{"formula": "Co3Ru", "sg": "P-6m2, No. 187", "xc": "DFT-r2SCAN", "nearest neighbours (Co–Co) [Å]": 2.46, "nearest neighbours (Co–Ru) [Å]": 2.55}
{"formula": "La5YAu6", "sg": "Immm, No. 71", "xc": "DFT-r2SCAN", "volume [Å³/atom]": 26.1}
{"formula": "Mg14ZnAl", "sg": "P4/mmm, No. 123", "xc": "DFT-r2SCAN", "resistivity times mean free path along worst axis [×10⁻¹⁶ Ω m²]": 11.0}
{"formula": "Zr6NbPd5", "sg": "Immm, No. 71", "xc": "DFT-r2SCAN", "unscreened plasma energy of free electrons [eV]": 3.79, "least unscreened plasma energy over polarisations [eV]": 3.45, "lowest plasmon [eV]": 11.97, "plasmonic quality −ε1/ε2 at 633 nm": 0.54, "sunlight absorbed by an opaque piece [%]": 35, "daylight through a 10 nm film [%]": 30}
{"formula": "KNO3 phase IV", "sg": "Pnma, No. 62", "xc": "DFT-r2SCAN", "volume [Å³/atom]": 14.4, "experiment": "volume 15.96 Å³/atom (298 K, diffraction)"}
{"formula": "Na3In3TcO8", "sg": "R-3m", "xc": "r2SCAN shifted to the HSE06 gap", "onset of direct absorption at 1 per μm [eV]": 3.32, "theoretical onset above band gap [eV]": 0.39, "onset of direct absorption at 10 per μm [eV]": 4.92, "direct absorption at 589 nm [per μm]": 0.00, "efficiency of an ideal solar cell 0.5 μm thick by direct absorption [%]": 2.2}
{"formula": "Cu6MnWSe8", "sg": "P-4m2, No. 115", "xc": "DFT-r2SCAN", "volume [Å³/atom]": 21.8}
{"formula": "C16H16BFeP", "sg": "P-1, No. 2", "xc": "r2SCAN+rVV10", "field gradient Vzz (Fe) [×10²¹ V/m²]": 9.42, "field gradient's asymmetry (Fe)": 0.13, "field gradient Vzz (B) [×10²¹ V/m²]": 1.18, "field gradient's asymmetry (B)": 0.05, "quadrupole coupling size (B) [MHz]": 1.16, "highest NQR line (B) [MHz]": 0.581}
{"formula": "Sc2Co5AlB2", "sg": "P4/mbm, No. 127", "xc": "DFT-r2SCAN", "electrons per atom (filled shells, Sc 3d)": 2.0, "band centre from the Fermi level (filled shells, Sc 3d) [eV]": -2.39, "electrons per atom (filled shells, Co 3d)": 7.9, "band centre from the Fermi level (filled shells, Co 3d) [eV]": -1.94, "electrons per atom (filled shells, Al 3p)": 2.5, "band centre from the Fermi level (filled shells, Al 3p) [eV]": -3.28}
{"formula": "Pt3Si", "sg": "P21/m, No. 11", "xc": "DFT-r2SCAN", "field gradient Vzz (Si) [×10²¹ V/m²]": 2.77, "field gradient's asymmetry (Si)": 0.74}
{"formula": "FeCrN2", "sg": "I-42d", "xc": "DFT-r2SCAN", "unscreened plasma energy of free electrons [eV]": 2.33, "least unscreened plasma energy over polarisations [eV]": 2.11, "lowest plasmon [eV]": 10.32, "sunlight absorbed by an opaque piece [%]": 57, "daylight through a 10 nm film [%]": 34, "width of hyperbolic range [eV]": 0.00}
{"formula": "CdZnF5", "sg": "C2/c, No. 15", "xc": "DFT-HSE06", "theoretical least direct gap [eV]": 0.46}
{"formula": "BaFeF5", "sg": "P21/c, No. 14", "xc": "r2SCAN+U shifted to the HSE06 gap", "refractive index at 589 nm (along b)": 1.54, "refractive index at 589 nm (nearly perpendicular to the bc plane)": 1.55, "refractive index at 589 nm (at 9° from c)": 1.57}
{"formula": "Sc3Ni8Au", "sg": "R3m, No. 160", "xc": "DFT-r2SCAN", "mean Bader charge (Sc) [e]": 1.57, "mean Bader charge (Ni) [e]": -0.49, "mean Bader charge (Au) [e]": -0.80}
{"formula": "Sr3InGa", "sg": "Cmcm, No. 63", "xc": "DFT-r2SCAN", "bulk modulus [GPa]": 23}
{"formula": "ZnSc6Se3S2", "sg": "C2/m", "xc": "DFT-r2SCAN", "volume [Å³/atom]": 19.5}